First-principles data

| formula | space group | case | method | result | lab value |
|---|---|---|---|---|---|
| CaGa2 | R-3m, No. 166 | keeping the CaSi2 lattice | PBEsol | ⟨dNN⟩ 2.669 Å; average Ga-site bond length (3 nearest neighbors) 2.515 Å | - |
| O9Pb3Ru2Sn | P4/mmm, No. 123 | - | WC | density of states within about 0.4 eV of the Fermi energy 0.401 states/eV per atom; near-EF spin polarization -14.47 %; maximum site-projected spin moment 1.100 μB | - |
| cubic Laves phase Cr2Nb | - | +1% (111) biaxial strain | PBEsol | average volume per atom 13.7 Å^3/atom | unstrained Cr2Nb (Fd-3m): volume 14.13 Å³/atom (diffraction) |
| NNa2O6Sb | R32, No. 155 | - | PBEsol | average volume per atom 14.4 Å^3/atom | - |
| Ge2HfO8Zr | C222, No. 21 | - | PBE | average volume per atom 12.7 Å^3/atom | - |
| AgGe4Mn6 | R-3m, No. 166 | - | PBE | average volume per atom 14.1 Å^3/atom | - |
| CuCo2Ni | P3m1 | - | PBEsol | E_form 0.04 eV atom⁻¹ | - |
| S4TaW | P-6m2, No. 187 | - | PBE+D3(BJ) | bulk modulus B0 63 GPa | - |
| bcc Ni | - | - | RPBE | density of states within about 0.2 eV of the Fermi energy 1.653 states/eV per atom; mean carrier speed at the Fermi energy 2.668 10⁵ m/s; near-EF spin polarization -72.50 %; maximum site-projected spin moment 0.630 μB | Ni (Fm-3m): ordered moment 0.6 μB (for Ni, reduced to saturation at 0 K) |
| PbCl2-type BaBr2 | - | - | HSE06@PBE | theoretical bandgap energy 5.34 eV | - |
| SeZn | - | - | PBE | average volume per atom 23.8 Å^3/atom | volume 22.76 Å³/atom (diffraction) |
| F2HY | P4/mmm, No. 123 | - | SevenNet-0 (machine-learned potential) | bulk modulus B0 76 GPa | - |